Li2CdSn (F-43m): theory against experiment

Lattice constant a: calculated: DFT (r2SCAN) 6.766 Å; DFT (PBEsol) 6.703 Å | measured: 6.727 Å (experimental value quoted from Pobitschka and Schuster)